Calculated properties

When a free-standing 2D crystal of BN (boron nitride) (P-6m2) (4-layer stack) is calculated with HSE06 (remark: doubtful), the EA is 1.0 eV. Experiment gives BN (cubic, F-43m) an electron affinity of -0.3 eV.
When the ordered Cd0.6Hg0.4S0.8Se0.2(11-20) surface (R3m) (t_film = 8.5 Å) is calculated with PBE, the average distance from each atom to its closest neighbor is 2.519 Å, the film thickness measured between the outermost atomic centers is 7.077 Å and the shortest interatomic distance d_min is 2.486 Å.
We ran PBE+D3(BJ) on the CdBeSeTe(11-20) surface (P3m1) (t_film = 12.5 Å) and found that its EA is 3.8 eV.
We ran PET-MAD-S 1.6+D3(BJ) (machine-learned potential) on substitutional S on the Se site in kieserite-type MgH2SeO5 (substituted fraction x = 1/4) and found that its energy of substitution is -3.5 eV.
When the FeSi-type osmium monosilicide(001) surface (t_film = 9.6 Å) is calculated with PBE, the γ_surf is 2.7 J/m2.
We ran PBE on NaLi2S3 (Amm2) (remark: doubtful: it includes the strain energy of another functional's geometry) and found that its heat of formation is -0.8 eV atom⁻¹.
When Sn substituting for Al in ZnAl2O4 (I41/amd) (1 in 8) is calculated with PBEsol, the cell parameter a is 5.830 Å, the unit-cell edge length c is 8.229 Å, the avg. dopant–NN distance (6 neighbors) is 2.154 Å and the volume change per atom is 5.306 %.
When chalcopyrite CaGeN2 is calculated with PBEsol, the cell volume per atom is 13 Å³/atom.
We ran PBE+D3(BJ) on the neutral Rb vacancy in B1 rubidium iodide (supercell size: 32 atoms) and found that its total magnetic moment per cell is 0.966 μB and its largest local magnetic moment (spin contribution) is 0.122 μB.
We ran PBE on ScLiSn (F-43m) and found that its electronic density of states near the Fermi level (within about 0.4 eV) is 0.231 states/eV per atom.
We ran optB88-vdW on substitutional Sb on the Te site (site 1 of 4) in ordered W0.5Mo0.5Te2 (P21/m) (with 6.25% antimony) and found that its electronic density of states near the Fermi level (within about 0.4 eV) is 0.322 states/eV per atom.
We ran PBEsol on the PdCuSn2(010) surface (Pnnm) (t_film = 10.6 Å) and found that its electron work function is 4.4 eV.
When a (110) film of CrCo (about 9 Å thick ({100} on the underlying cubic axes), with Nb for the outermost Cr) is calculated with PBEsol, the average distance from each atom to its closest neighbor is 2.439 Å, the thickness between the outermost atoms is 7.585 Å and the nearest-neighbour distance from a substitution site to the rest of the slab is 2.479 Å.
We ran PBE on a sheet of W3SSe5 and found that its average distance from each atom to its closest neighbor is 2.503 Å, its thickness between the outermost atoms is 3.422 Å, its cell parameter a is 3.299 Å, its cell parameter along the b axis is 17.12 Å and its mean separation ⟨d⟩ between tungsten and its 6 closest neighbors is 2.526 Å.
We ran optB88-vdW on HfZr2SnO8 (P-1) and found that its CBM effective mass is 0.56 m_0.
When a (110)-oriented surface of MgTe (magnesium telluride) (F-43m) (t_film = 6.9 Å) is calculated with r2SCAN, the EA is 3.2 eV.
When the neutral N vacancy (next to 3 Ge) in ordered Sn1.5Ge1.5N4 (R3) (supercell size: 28 atoms) is calculated with RPBE (remark: doubtful), the total magnetic moment per cell is 0.006 μB and the largest local magnetic moment (spin contribution) is 0.000 μB.
When zincblende zinc monoxide is calculated with r2SCAN, the cell volume per atom is 12 Å³/atom. Experiment gives ZnO (P63mc) a volume of 11.90 Å³/atom (298 K, diffraction).
When the PtNiGeSi(010) surface (P21/m) (t_film = 7.1 Å) is calculated with PBE, the electron work function is 4.7 eV.
When the (100) surface of tetragonal YOCl (P4/nmm) (9.8 Å film) is calculated with PBE0@PBE, the calculated minimum direct band gap is 6.730 eV.
When Fe substituting for Ni in NiTeSe (P3m1) (1 in 9) is calculated with r2SCAN+rVV10, the cell parameter a is 3.709 Å, the unit-cell edge length c is 5.115 Å, the avg. dopant–NN distance (6 neighbors) is 2.535 Å and the volume change per atom is 1.173 %.
When the (100) surface of WSnO4 (Cmmm) (3.4 Å film) is calculated with PBEsol, the electronic density of states near the Fermi level (within about 0.2 eV) is 0.741 states/eV per atom.
When In2GaAlP4 (Pmm2) is calculated with PBE+D3, the cell volume per atom is 23 Å³/atom.
We ran PBEsol on a neutral O interstitial in BaMnO3 (barium manganese trioxide) (Pm-3m) (supercell size: 40 atoms) and found that its maximum atomic displacement in the host lattice is 0.672 Å.